Simulation summary

With PET-OMat-S (machine-learned potential), we obtain for rhombohedral Zr2Ir3Ga2 (space group R-3m) a ΔH_f of -0.69 eV per atom. Calculations on orthorhombic Ba2MgInZn2Ga4 (space group C222) ((001) biaxial strain, ε = -0.5%) with PBEsol yield a lowest optical phonon frequency at Γ (imaginary shown as negative) of 52.03 cm⁻¹. With PBEsol, we obtain for cubic LiNbPtZn (space group F-43m) an electron effective mass m* of 0.21 m₀. Calculations on Cs5K3S2Se2 (space group Cm) (+2.4% uniaxial strain along [100]) with r2SCAN yield a computed band gap E_g of 2.26 eV. With PET-MAD-S 1.6 (machine-learned potential), we obtain for tetragonal LiBrF4 (space group I-4) (remark: doubtful: it relaxed to a cell whose proportions differ from the given one's by over 8%) a lowest optical phonon frequency at Γ (imaginary shown as negative) of 123.4 cm⁻¹. Calculations on tetragonal ZrHfMo (space group I4mm) with MACE-MPA-0 (machine-learned potential) (remark: without LO-TO splitting) yield an ω_max(Γ) of 146 cm⁻¹. With M06, we obtain for tetragonal AgCdAsO4 (space group I-4) (in the unit cell of AgZnAsO4) a computed band gap E_g of 3.03 eV. Calculations on cubic silicon nitride ((111) biaxial strain, ε = +3%) with non-SCC DFTB (tight binding) yield an elastic strain energy of 20.91 meV per atom and an average in-plane stress (tensile positive) of 11.48 GPa. With SG4, we obtain for cubic MgPdCuGa (space group F-43m) a computed band gap E_g of 0.00 eV. With DD-r2SCANH, we obtain for ZrSiO4 (space group I-4) (on the lattice of TiSiO4) a computed band gap E_g of 9.00 eV. When unstrained ZrSiO4 (body-centred tetragonal, I41/amd) is measured, the band gap is 6.5 eV (approximate experimental value). Calculations on monoclinic PdCuZn4 (space group C2/m) with PBEsol yield a cell volume per atom of 13.3 Å^3/atom. With LDA, we obtain for monoclinic Ca2SiO4 (dicalcium silicate) (space group C2/c) a cell volume per atom of 12.8 Å^3/atom. As measured, Ca2SiO4 (P21/c) has a volume of 12.32 Å³/atom (diffraction).